First-principles data

## TaNb2MoCo2 [Fmm2]
GGA-PBEsol results
remark: without LO-TO splitting
highest zone-center phonon: 341 cm-1

## InNbO4 [C2/m], on the lattice of GaNbO4
GGA-PBEsol results
remark: without LO-TO splitting
highest zone-center phonon: 1004 cm-1
experiment: unstrained InNbO4 (P2/c): highest zone-centre phonon 817 cm⁻¹ (powder, Raman spectroscopy)

## H4GeNCl3 [R3]
MACE-MPA-0+D3(BJ) (machine-learned potential) results
remark: without LO-TO splitting
highest zone-center phonon: 3267 cm-1

## CdZnSSe [R3m]
GGA-PBEsol results
remark: without LO-TO splitting
highest zone-center phonon: 327 cm-1

## Sr2SnO2SeS [Cm], (100) biaxial strain, ε = +0.5%
r²SCAN results
remark: without LO-TO splitting
highest zone-center phonon: 597 cm-1

## SrPdTe [F-43m], at the lattice parameters of CaPdTe
PET-OMat-S (machine-learned potential) results
remark: without LO-TO splitting
highest zone-center phonon: 165 cm-1

## Na2AgCl3 [Immm], (001) biaxial strain, ε = +1%
HSE results
remark: without LO-TO splitting
highest zone-center phonon: 168 cm-1

## φ-AgIn2
GGA-PBEsol results
remark: without LO-TO splitting
highest zone-center phonon: 173 cm-1

## In3Al2As4Sb [R3m]
GFN1-xTB (tight binding) results
remark: without LO-TO splitting
highest zone-center phonon: 319 cm-1

## chalcopyrite BeSiN2, (110) biaxial strain, ε = -1%
r²SCAN results
remark: without LO-TO splitting
highest zone-center phonon: 918 cm-1

## Cs2SeN2 [R-3m]
AM05 results
remark: without LO-TO splitting
highest zone-center phonon: 2092 cm-1

## ZnAl4As4S [R3m], +2.4% (0001) biaxial strain, out-of-plane dimension fixed
r²SCAN results
remark: without LO-TO splitting
highest zone-center phonon: 438 cm-1

## Ge2STe [Cm], (100) biaxial strain, ε = +0.5%
SevenNet-l3i5 (machine-learned potential) results
remark: doubtful: it relaxed to a cell whose proportions differ from the given one's by over 8%; without LO-TO splitting
highest zone-center phonon: 212 cm-1

## Cs3RbAu2P2 [Pm], (001) biaxial strain, ε = +1.5%
r²SCAN results
remark: without LO-TO splitting
highest zone-center phonon: 291 cm-1

## SnPbGe2Te6 [P312], (0001) biaxial strain, ε = -1%
r²SCAN+rVV10 results
remark: without LO-TO splitting
highest zone-center phonon: 271 cm-1

## Ru2NiAl3 [P-3m1], at a pressure of 2.5 GPa
r²SCAN results
remark: without LO-TO splitting
highest zone-center phonon: 370 cm-1

## Ti5Ir [Cmmm]
HSE results
remark: without LO-TO splitting
highest zone-center phonon: 308 cm-1

## MgIrGa [I4mm], +2% (001) biaxial strain, out-of-plane dimension fixed
HSE results
remark: without LO-TO splitting
highest zone-center phonon: 313 cm-1

## Ta3Ir [Pm-3n]
GGA-PBEsol results
remark: without LO-TO splitting
highest zone-center phonon: 274 cm-1

## NbCoCuAl [F-43m]
PET-OMAD-S (machine-learned potential) results
remark: without LO-TO splitting
highest zone-center phonon: 295 cm-1

## CdNiC2O6 [R-3], (0001) biaxial strain, ε = -1%
r²SCAN results
remark: without LO-TO splitting
highest zone-center phonon: 1427 cm-1

## Ge3Si2 [R-3m]
GGA-PBEsol results
remark: without LO-TO splitting
highest zone-center phonon: 473 cm-1

## ScAsO4 [P21/c]
PET-OMAD-S (machine-learned potential) results
remark: without LO-TO splitting
highest zone-center phonon: 754 cm-1

## B4PAsSb2 [Pmm2], at a pressure of 4 GPa
GGA-PBEsol results
remark: without LO-TO splitting
highest zone-center phonon: 720 cm-1